Calculated properties

* ZnGa2GeN4 [P-42m]: DD-RSH-CAM with spin-orbit coupling calculated VBM–CBM gap 3.1 eV; vs experiment: ZnGa2GeN4 (alloy, P63mc): band gap = 3.02 eV